compound  space group  theory  computed energy gap [eV]  experiment
rock-salt NaF  Fm-3m  GW (G₀W₀@LDA)  11.10  band gap = 11.5 eV